First-principles data

We ran GFN1-xTB (tight binding) on In₂AlGaN₄ (indium aluminum gallium nitride) (Pm, #6) and found that its average volume per atom is 14.9 Å³/atom.
We ran CHGNet 0.3.0 (machine-learned potential) on β-tin-type indium(III) antimonide (I4̄m2, #119) and found that its average volume per atom is 28.6 Å³/atom. Experiment gives InSb (F-43m) a volume of 34.12 Å³/atom (diffraction).
We ran PBE on NiHfO₃ (nickel hafnium oxide) (R3̄, #148) and found that its average volume per atom is 11.5 Å³/atom.
When Ge₃Sn (Cm, #8) is calculated with GFN1-xTB (tight binding), the average volume per atom is 26.1 Å³/atom.